DFT results

* ZnPtTi6 (space group Pm-3): r2SCAN shear modulus 58 GPa, Young's modulus 154 GPa
* PtSi2 (space group Fm-3m): r2SCAN shear modulus 22 GPa, Young's modulus 64 GPa
* fcc Ti: r2SCAN shear modulus 34 GPa, Young's modulus 90 GPa; vs measured: Ti (P63/mmc): shear modulus = 44 GPa, Young's modulus = 107 GPa (>99% pure)
* Sr3TeO4I2 (space group Amm2): r2SCAN shear modulus 21 GPa, Young's modulus 52 GPa
* Ir2Ge3 (space group P63/mmc): r2SCAN shear modulus 58 GPa, Young's modulus 156 GPa
* WMg3O6 (space group R-3): r2SCAN shear modulus 73 GPa, Young's modulus 188 GPa
* Pd20Zn3P6 (space group Fm-3m): r2SCAN shear modulus 33 GPa, Young's modulus 93 GPa
* Ir2NbTi3 (space group Pmmm): r2SCAN shear modulus 79 GPa, Young's modulus 209 GPa
* Ga2GeSiSb2 (space group P3m1): r2SCAN+rVV10 shear modulus 39 GPa, Young's modulus 97 GPa
* Ru3Ni3Ce2B4 (space group P2/m): r2SCAN shear modulus 120 GPa, Young's modulus 302 GPa
* CaNi4O8 (space group R-3m): r2SCAN shear modulus 58 GPa, Young's modulus 147 GPa
* NiAs-type SnCu: r2SCAN shear modulus 42 GPa, Young's modulus 109 GPa
* NaSrSb (space group Pnma): r2SCAN shear modulus 22 GPa, Young's modulus 53 GPa
* LaAgF4 (space group P3): r2SCAN shear modulus 23.7 GPa, Young's modulus 64.8 GPa
* CdCuZr (space group Cmcm): r2SCAN shear modulus 41 GPa, Young's modulus 107 GPa
* Sc9Al3O2 (space group P-3m1): r2SCAN+rVV10 shear modulus 59 GPa, Young's modulus 145 GPa
* Ti4Sb2O11 (space group C2/c): r2SCAN shear modulus 65 GPa, Young's modulus 164 GPa
* Cu3Ga3Te4Se2 (space group C2): r2SCAN+rVV10 shear modulus 29 GPa, Young's modulus 75 GPa
* Hg3Te2S (space group Cc): r2SCAN+rVV10 shear modulus 13 GPa, Young's modulus 36 GPa
* Nb2Ti2C3N (space group R-3m): r2SCAN shear modulus 203 GPa, Young's modulus 495 GPa
* IrBi8Si7O28 (space group P1): r2SCAN shear modulus 38 GPa, Young's modulus 94 GPa
* AlGaCu2Te4 (space group I-42m): r2SCAN+rVV10 shear modulus 27 GPa, Young's modulus 71 GPa
* Sc5Sb2Se (space group Pnma): r2SCAN+rVV10 shear modulus 46 GPa, Young's modulus 116 GPa
* YSbS3 (space group P21/c): r2SCAN+rVV10 shear modulus 15 GPa, Young's modulus 37 GPa